Compound & Symmetry & Case & Theory & Remark & Result & observed \\
\hline
Cs1 F5 Mn1 Pt1 & Imma & - & r²SCAN & - & largest on-site spin moment 4.600 μ_B & - \\
4H-SiC & - & P63mc configuration 2 prior to optimization & rev-vdW-DF2 & - & energy difference ΔE with respect to the P3m1 phase -792.9 meV per atom & - \\
Ba2PCl & R-3m & +1.6% uniaxial strain along [11-20], other dimensions held & GGA-PBEsol & doubtful & direction-averaged optical dielectric constant 5.813; isotropically averaged refractive index n(λ → ∞) 2.411 & - \\
Hf₃AlC₂ MAX phase & - & - & MACE-MPA-0 (machine-learned potential) & - & VRH shear modulus G 117.3 GPa; modulus of elasticity (Hill average) 288.1 GPa; stiffness matrix element C11 348.2 GPa; stiffness matrix element C12 96.16 GPa; stiffness matrix element C13 95.58 GPa; stiffness matrix element C33 316.2 GPa & - \\
Ga1 O4 V1 & Cmmm & - & GGA-PBEsol & - & E_f -2.1 eV per atom & - \\
Pt3NiGe2Si2 & Pm & +2.4% uniaxial strain along [001], other dimensions held & GGA-PBEsol & - & average nearest-neighbour interatomic distance 2.413 angstrom; minimum distance from Si to its nearest neighbors 2.357 angstrom; distance from silicon to the furthest atom in its first coordination sphere 2.863 angstrom & - \\
Mg3Zn3SSe5 & Cm & +0.75% biaxial strain in the (001) plane & rSCAN & - & computed band-gap energy 2.2 eV & - \\
FeTaO4 & F222 & - & HSE & - & computed band-gap energy 3.5 eV & - \\
Ga3 N1 O3 & R-3m & [11-20] axis strained uniaxially by -1% & CHGNet 0.3.0 (machine-learned potential) & - & E_strain 0.637 meV per atom; applied uniaxial stress (σ > 0 for tension) -1.849 GPa & - \\
Ga1 In3 Se4 & Cm & +3.6% [010] uniaxial strain, lateral dimensions fixed & r²SCAN+D3(BJ)-ATM & - & E_strain 8.155 meV per atom; applied uniaxial stress (σ > 0 for tension) 2.451 GPa & - \\
Al1 Ga1 In2 O6 & P-6m2 & biaxially strained by +1% in the (0001) plane & MACE-MPA-0 (machine-learned potential) & - & average volume per atom 12 Å3/atom & - \\
Cs2 F7 Rb1 V1 & P4/mbm & - & PBE+U & - & magnetic moment per atom 0.1 μB per atom & - \\
alpha-LiFeO2-type LiInO₂ & - & biaxially strained by -3% in the (001) plane & PBEsol+D3(BJ) & - & harmonic average of the effective mass of holes over crystal directions 0.885 m_0; E_strain 18.06 meV per atom; mean in-plane stress σ∥ (positive = tensile) -8.752 GPa & - \\
CoPt3Ni2Si3 & P3m1 & - & GGA-PBE & - & magnetic moment per atom 0.2 μB per atom & - \\
Cr1 Mn1 O8 V2 & C2/m & biaxially strained by +0.5% in the (001) plane & GGA-PBE & - & largest on-site spin moment 3.638 μ_B; E_strain 0.403 meV per atom; mean in-plane stress σ∥ (positive = tensile) 1.064 GPa & - \\
vacancy-ordered double perovskite Cs₂PbCl₆ & - & - & MACE-MPA-0 (machine-learned potential) & - & average volume per atom 36 Å3/atom & volume 31.38 Å³/atom (diffraction) \\